Computed values

* Cd2SnS3 (Immm): PBEsol formation energy -0.52 eV atom⁻¹
* lanthanum gadolinium aluminum telluride La<sub>2</sub>GdAl<sub>3</sub>Te<sub>6</sub> (P1): PBEsol average nearest-neighbor distance around Gd (CN = 9) 3.190 Å
* intermetallic ZrNi<sub>4</sub>In (F-43m): r²SCAN room-temperature resistivity 44.6 μΩ cm
* intermetallic TiMg<sub>2</sub> (P6/mmm): BEEF-vdW elastic stiffness c13 24.97 GPa, elastic stiffness c33 113.4 GPa, elastic stiffness c44 18.28 GPa, Poisson's ratio (Hill) 0.276, polycrystalline longitudinal elastic wave velocity v<sub>l</sub> 6.078 km s⁻¹, speed of sound (shear waves, polycrystal) 3.381 km s⁻¹
* L10 ZnPt (P4/mmm): HSE06 lowest q = 0 optical phonon frequency ν<sub>opt</sub> (minus sign if imaginary) 157.3 cm⁻¹
* LiGeP (P3m1): LDA electron effective mass 0.41 m0
* gadolinium copper oxide GdCuO<sub>2</sub> (P6<sub>3</sub>/mmc), under an applied pressure of 1.5 GPa: PBEsol volumetric change -1.210 %
* intermetallic BaRh<sub>2</sub>Zn (R-3m): PBEsol lowest q = 0 optical phonon frequency ν<sub>opt</sub> (minus sign if imaginary) 42.99 cm⁻¹
* ruthenium boride RuB<sub>2</sub> (Pmmn), +1% isotropic strain within the (100) plane: r²SCAN theoretical energy band gap 0.00 eV; vs experiment: unstrained RuB2 (orthorhombic layered, puckered boron honeycomb, Pmmn): band gap = 0 eV (metallic, no gap)
* CuAgCdSnSe<sub>4</sub> (I-4): HSE06 theoretical energy band gap 0.59 eV
* cesium rubidium sulfide CsRb<sub>3</sub>S<sub>2</sub> (P-4m2): rMS-RPBEl V/N 44.3 Å^3/atom
* potassium beryllium oxide K<sub>2</sub>BeO<sub>2</sub> (I4/mmm): BEEF-vdW (remark: without LO-TO splitting) highest phonon wavenumber at q = 0 (without LO–TO splitting) 1398 cm⁻¹
* GeS<sub>2</sub> (P3<sub>1</sub>21), -0.75% isotropic strain within the (0001) plane: PBEsol lowest q = 0 optical phonon frequency ν<sub>opt</sub> (minus sign if imaginary) 54.67 cm⁻¹
* MnIn (P6/mmm), +1% uniaxial strain along [11-20]: r²SCAN magnetic moment per atom 1.84 μ_B/atom
* cesium beryllium phosphide CsBe<sub>4</sub>P<sub>3</sub> (P4/mmm): r²SCAN unit-cell parameter a 3.679 Å, lattice constant c 10.11 Å, theoretical density 3.179 g/cm^3, mean nearest-neighbor separation 2.363 Å, shortest Be nearest-neighbour distance 2.162 Å, maximum distance from Be to its first-shell neighbors 2.801 Å
* titanium tungsten niobium carbide Ti<sub>2</sub>WNbC<sub>4</sub> (P4mm): r²SCAN formation energy -0.69 eV atom⁻¹